Computed values

Ca2RuO4 [No. 64] (at 4 GPa) was studied in PBEsol, where its calculated E_gap equals 0.0 eV.
Cd2GeSiAs4 [No. 1] was studied in r2SCAN, where its enthalpy of formation equals -0.1 eV/atom.
Zn2In2S2Se3 [No. 164] was studied in r²SCAN+D3(BJ), where its calculated E_gap equals 0.9 eV.
Nb4Mn4Ni4Tl3Ga [No. 215] was studied in PBEsol (remark: not the ground state), where its B0 equals 103 GPa.
BiO2 [No. 15] (+1% (001) biaxial strain) was studied in r2SCAN, where its lattice parameter a equals 12.54 Å, its unit cell dimension b equals 5.233 Å, its length of lattice vector c equals 5.560 Å, its calculated density equals 9.241 g/cm3, its average distance from each atom to its closest neighbor equals 2.120 Å and its shortest center-to-vertex distance in the Bi coordination polyhedron equals 2.105 Å. In experiments on BiO2 (C2/c), a = 12.367, b = 5.118, c = 5.567 Å (powder diffraction, on the paper's own axes).
YNi4Cd [No. 216] (+0.5% (001) biaxial strain) was studied in PBEsol, where its electronic DOS in a window of about ±0.2 eV centered on the Fermi energy equals 0.754 states/eV per atom, its E(ε) − E(0) equals 0.422 meV per atom and its direction-averaged in-plane stress σip (positive for tension) equals 1.135 GPa.
La4WSe2S [No. 69] was studied in vdW-DF2 (remark: doubtful: it includes the strain energy of another functional's geometry), where its enthalpy of formation equals -1.2 eV/atom.
Within mBJ, Cu2HgSiSSe3 [No. 8] is found to have a calculated minimum direct energy gap of 0.616 eV.
Within r²SCAN+D3(BJ), C6H13ClN2 [No. 36] (remark: doubtful) is found to have a reciprocal of the direction-averaged inverse hole effective mass of 7.307 m_0.
Pd4Ag2Au [No. 71] was studied in r²SCAN+SOC, where its electronic DOS in a window of about ±0.2 eV centered on the Fermi energy equals 0.742 states/eV per atom.
Within HSE06+D3, C12H4P2Se2 [No. 2] (at 4 GPa) is found to have a calculated E_gap of 0.9 eV.
Within r2SCAN, Li5BiO5 [C2/m] is found to have a reciprocal of the direction-averaged inverse hole effective mass of 1.167 m_0.
Within rMS-RPBEl, CoNiCu [No. 156] (at 8 GPa) is found to have a calculated E_gap of 0.0 eV.
Within r2SCAN, ZrNbSe2Te2 [P-3m1] (remark: doubtful: it includes the strain energy of another functional's geometry) is found to have an enthalpy of formation of -0.9 eV/atom.
Fe4CoPb2 [No. 166] was studied in MACE-MPA-0 (machine-learned potential), where its lowest q = 0 optical phonon frequency ν_opt (minus sign if imaginary) equals 51.02 cm-1.
Sn4GeTe5 [No. 79] (+1% (001) biaxial strain) was studied in PET-OMAD-S (machine-learned potential), where its cell volume per atom equals 31 Å³/atom.
Within PBEsol, RuAu7 [No. 225] (in the RuIr7 lattice) is found to have a net spin moment of 0.0 μB per atom.
Fe6CoNi [P-6m2] was studied in SCAN, where its electronic DOS in a window of about ±0.2 eV centered on the Fermi energy equals 1.045 states/eV per atom and its maximum local spin moment equals 2.778 μB.
CoNi4Cu4In3 [No. 156] (at 3 GPa) was studied in PBEsol, where its electronic DOS in a window of about ±0.4 eV centered on the Fermi energy equals 0.704 states/eV per atom, its spin polarisation near the Fermi level equals -35.39 % and its maximum local spin moment equals 1.633 μB.
CdBe2S3 [No. 9] (in the MgBe2S3 lattice) was studied in r2SCAN, where its strong-absorption edge at α = 10 × 10⁴ cm⁻¹ equals 4.297 eV, its reflectance R at λ = 589 nm equals 17.65 %, its real part of the complex refractive index at 589 nm equals 2.449, its extinction coefficient κ (λ = 589 nm) equals 0.000, its real part of the complex refractive index at 193 nm equals 3.259 and its extinction coefficient κ (λ = 193 nm) equals 1.367.
Within rigid-ion Morse (force field), MgAl2O4 [No. 160] (ε_[11-20] = -3.6%, uniaxial) is found to have an E(ε) − E(0) of 9.609 meV per atom and a uniaxial stress σ (positive in tension) of -9.400 GPa.
Within HSE06, wurtzite-derived Zn2PN3 (ε_[100] = +1.2%, uniaxial) is found to have a calculated E_gap of 4.1 eV. In the lab, unstrained Zn2PN3 (Cmc21) shows a band gap of 4.2 eV (powder, N K-edge X-ray emission and absorption spectroscopy).
Within v2-sregTM, FeNi5As [No. 123] is found to have a net spin moment of 0.7 μB per atom.
UPd2Si2 [No. 139] was studied in LDA (VWN), where its electronic DOS in a window of about ±0.4 eV centered on the Fermi energy equals 1.551 states/eV per atom and its maximum local spin moment equals 1.807 μB. Experiment gives UPd2Si2 (I4/mmm) an ordered moment of 1.96 μB (powder, for U, 4.2 K, neutron diffraction).
IrCo2 [No. 227] was studied in PBEsol, where its enthalpy of formation equals 0.1 eV/atom.
Within v2-sregTM, CrSn2 [No. 180] (+1.5% (0001) biaxial strain) is found to have a net spin moment of 0.9 μB per atom.
Within PBEsol, ScInS2 [No. 166] is found to have a lowest q = 0 optical phonon frequency ν_opt (minus sign if imaginary) of 57.53 cm-1.
Within HLE17, MoPt2Se6 [C2/m] is found to have a net spin moment of 0.2 μB per atom.
Within HSE06+BSE, HfO2 [Pca21] (-2.25% uniaxial strain along [001]) is found to have a n(589 nm) with excitonic effects of 2.249. In experiments on unstrained HfO2 (phase not stated), the refractive index is 1.95 (infrared).
Within MACE-MPA-0 (machine-learned potential), Co2AlPb2 [P-3m1] is found to have a cell volume per atom of 21 Å³/atom.
Within r2SCAN, B2PSb [No. 160] is found to have a cell volume per atom of 15 Å³/atom.
Within r2SCAN, Mo2PtCo5 [No. 38] is found to have an enthalpy of formation of 0.0 eV/atom.